When Pt2DyGe2 in I4/mmm is calculated with r2SCAN meta-GGA, the resistivity–mean free path product along the worst axis is 13.4 ×10⁻¹⁶ Ω m².
When YPbKBr6 in P-31c is calculated with r2SCAN+rVV10, the ΔEf is -1.74 eV/atom.
We ran r2SCAN+rVV10 on C12H12GdNaO12 in C2221 and found that its Curie–Weiss temperature is -0.37 K.
We ran r2SCAN+U on NbWO5 in C2/c and found that its b-axis hole mass mh,b is 2.0 m₀ and its hole effective mass mh* at 3° from [001] is 14 m₀.
When MgAg4Au4 in I4/mmm is calculated with r2SCAN meta-GGA, the real dielectric function ε1(633 nm) is -16 and the imaginary part of the dielectric function at 633 nm is 4.2.
We ran r2SCAN meta-GGA on La2SeF4 in R-3m and found that its Bader partial charge averaged over La sites is 2.25 e, its Bader partial charge averaged over Se sites is -1.28 e and its Bader partial charge averaged over F sites is -0.81 e.
When Ni2CaO4 in P-1 is calculated with r2SCAN+U, the magnitude of CQ(Ni) is 10.1 MHz and the highest Ni NQR frequency is 5.52 MHz.
We ran HSE06 hybrid DFT on Al3Na4Ge3O12Cl in P-43n and found that its calculated lowest direct bandgap is 6.00 eV and its calculated electronic band gap Eg with SOC included is 6.00 eV.
When Cs5Sb2I2 in Cmce is calculated with r2SCAN+rVV10, the Bader partial charge averaged over Cs sites is 0.74 e, the Bader partial charge averaged over Sb sites is -1.03 e and the Bader partial charge averaged over I sites is -0.82 e.
When chalcopyrite-ordered GaSb0.5As0.5 is calculated with r2SCAN+rVV10 shifted to the HSE06 gap, the long-wavelength index of refraction is 3.52, the electronic contribution to the dielectric constant is 12.4, the index of refraction n for 589 nm light is 4.31, the double refraction at long wavelengths is 0.001, the double refraction for 589 nm light is 0.018 and the threshold energy for direct absorption of 1 per micrometer is 1.17 eV.
When PuPbAgSe3 in P21/m is calculated with r2SCAN+rVV10, the number of 5f electrons per plutonium atom in filled states is 5.3, the centre of gravity of the occupied Pu 5f states with respect to the top of the valence band is -0.87 eV, the number of 4p electrons per selenium atom in filled states is 4.5 and the centre of gravity of the occupied Se 4p states with respect to the top of the valence band is -2.80 eV.
When W2Ti4C3S3 in C2/c is calculated with r2SCAN meta-GGA, the number of 3d electrons per titanium atom in filled states is 2.9, the barycentre of the filled part of the Ti 3d band referenced to the Fermi energy is -3.48 eV, the number of 5d electrons per tungsten atom in filled states is 4.8, the barycentre of the filled part of the W 5d band referenced to the Fermi energy is -4.40 eV, the number of 2p electrons per carbon atom in filled states is 3.4 and the barycentre of the filled part of the C 2p band referenced to the Fermi energy is -4.80 eV.
We ran r2SCAN+rVV10 on CH7N9 in P21/c and found that its volume per atom is 9.1 A^3/atom. As measured, CH7N9 (P21/c) has a volume of 9.61 Å³/atom (150 K, diffraction).
When InPd6Cr in P4/mmm is calculated with r2SCAN meta-GGA, the net magnetization is 0.00 Bohr magnetons per atom.
When InHg2Eu in Fm-3m is calculated with r2SCAN meta-GGA, the CIELAB lightness L* is 87, the CIE a* is 2, the CIELAB b* is 16 and the C* (CIELAB color) is 16.
We ran r2SCAN+rVV10 on Cs2Ce2US6 in C2/m and found that its electron mass parallel to the a-axis is 11 m₀ and its effective mass of electrons along the crystallographic b axis is 19 m₀.
We ran r2SCAN+U on MnVF5·2H2O in Imma and found that its VB1–VB2 splitting in the spin channel of the VBM is 0.06 eV.
We ran r2SCAN+rVV10 on I-WCu2Se4 and found that its number of 3d electrons per copper atom in filled states is 9.6, its centre of gravity of the occupied Cu 3d states with respect to the top of the valence band is -2.57 eV, its number of 5d electrons per tungsten atom in filled states is 4.9, its centre of gravity of the occupied W 5d states with respect to the top of the valence band is -3.49 eV, its number of 4p electrons per selenium atom in filled states is 4.5 and its centre of gravity of the occupied Se 4p states with respect to the top of the valence band is -3.12 eV.
We ran r2SCAN meta-GGA on Ga2Cu4Y2Ca in C2/m and found that its number of 4d electrons per yttrium atom in filled states is 2.1, its barycentre of the filled part of the Y 4d band referenced to the Fermi energy is -2.16 eV, its number of 3d electrons per copper atom in filled states is 9.7, its barycentre of the filled part of the Cu 3d band referenced to the Fermi energy is -3.41 eV, its number of 4s electrons per gallium atom in filled states is 1.3 and its barycentre of the filled part of the Ga 4s band referenced to the Fermi energy is -6.87 eV.
When Sn3ScAg2Se6 in C2/m is calculated with r2SCAN meta-GGA, the ΔEf is -0.64 eV/atom.
We ran r2SCAN meta-GGA on Ir5WTi6 in Cmmm and found that its second-order elastic constant C44 is 97.9 GPa, its second-order elastic constant C55 is 98.0 GPa and its second-order elastic constant C66 is 106 GPa.
When C12H8Cl2N4Ni in P21/c is calculated with r2SCAN+rVV10, the ΔEf is -0.04 eV/atom.
When ThBeN2 in Cmcm is calculated with r2SCAN meta-GGA, the calculated energy gap is 0.18 eV.
When CaAg2Cs2Cl6 in C2/m is calculated with r2SCAN+rVV10 shifted to the HSE06 gap, the refractive index (589 nm, 9° from c) is 1.73, the index of refraction along b at a wavelength of 589 nm is 1.74 and the n (λ = 589 nm, E nearly ⊥ bc) is 1.78.
When Sr8As3PBr4 in R-3m is calculated with r2SCAN+rVV10, the Bader partial charge averaged over Sr sites is 1.45 e, the Bader partial charge averaged over As sites is -2.01 e, the Bader partial charge averaged over P sites is -2.05 e and the Bader partial charge averaged over Br sites is -0.89 e.
When BaSbO2Cl in Cmcm is calculated with r2SCAN meta-GGA, the compression modulus is 48 GPa.
When SnCaSrN in Cmcm is calculated with HSE06 hybrid DFT, the calculated energy gap is 0.00 eV.
We ran r2SCAN+rVV10 on K3Y3MnS8 in R-3m and found that its closest Mn–S contact distance is 2.45 Å, its closest Y–S contact distance is 2.71 Å and its closest K–S contact distance is 3.13 Å.
When HfGa3Cl7 in Cm is calculated with r2SCAN+rVV10, the average Bader volume of Ga is 24.3 Å3, the average Bader volume of Hf is 11.5 Å3 and the average Bader volume of Cl is 29.8 Å3.
We ran HSE06 hybrid DFT on PuS2O9 in P-1 and found that its calculated energy gap is 3.38 eV.
When Li2MnGeSe4 in Pc is calculated with r2SCAN meta-GGA, the closest Ge–Se contact distance is 2.36 Å, the closest Li–Se contact distance is 2.52 Å and the closest Mn–Se contact distance is 2.52 Å.
When Nb5Ga2Ge in I4/mcm is calculated with r2SCAN meta-GGA, the average interband ε₂ between 800 and 2500 nm is 36.